Task: estimate the an estimate of Ce³⁺'s light (PBEsol ΔSCF and a learned potential's force constants, scaled to measurement) result for BaGa<sub>2</sub>B<sub>2</sub>O<sub>7</sub> (space group #63).
Answer: estimated Ce³⁺ 5d→4f emission energy 4.16 eV

Task: estimate the hybrid DFT (HSE06) result for BaAs<sub>2</sub>S<sub>4</sub> (space group #14).
Answer: computed lowest direct bandgap 2.53 eV and computed E<sub>g</sub>^SOC 2.43 eV

Experimentally, CaGa2S4 (orthorhombic, Fddd) has a band gap of 4.2 eV.
Q: What does DD-r²SCANH with spin-orbit coupling give for calcium thiogallate (space group #66)?
A: The computed band gap is 4.36 eV.

Task: estimate the the study of adsorption in BEEF-vdW (on RPBE's structures) result for a CaMgAl<sub>3</sub>(112) slab (space group #119) (slab: large).
Answer: BEEF-vdW error estimate for E<sub>ads</sub>(O) 0.51 eV

Q: What does DFT (r2SCAN) give for ZnInAlSe4 (space group I-4)?
A: The ΔE<sub>f</sub> is -0.88 eV per atom.

Q: What does r²SCAN+rVV10 give for a tin ditelluride(213) slab (space group #140)?
A: The workfunction is 4.85 eV.

Task: estimate the DFT (r2SCAN) result for a Be<sub>2</sub>Ge<sub>2</sub>As<sub>3</sub>P(20-1) slab (space group #5).
Answer: surface energy 1.02 J/m^2

Q: What does DFT (r2SCAN) give for the (01-12) surface of Ba3ZnNb2O9 (space group P-3m1)?
A: The surface energy is 0.90 J/m^2.

Task: estimate the DFT (r2SCAN) result for the point defect V<sub>N</sub><sup>0</sup> in ZrTa<sub>2</sub>N (space group #129).
Answer: ΔM<sub>tot</sub> per vacancy 0.00 μB

Q: What does DFT (r2SCAN) give for cubic spinel AgIn<sub>5</sub>S<sub>8</sub> (space group #216)?
A: The net spin moment is 0.00 μB/atom.

Q: What does r²SCAN+rVV10 give for bismuth diselenide (space group #12)?
A: The K<sub>0</sub> is 31 GPa.

Task: estimate the the study of a defect (r²SCAN+rVV10, against HSE06's band edges) result for interstitial Br in As2Te2Se (space group R-3m).
Answer: ΔE<sub>f</sub> of the defect at midgap under optimal growth conditions for its formation 2.30 eV and midgap interstitial formation energy E<sub>form</sub> relative to the elemental phase 1.22 eV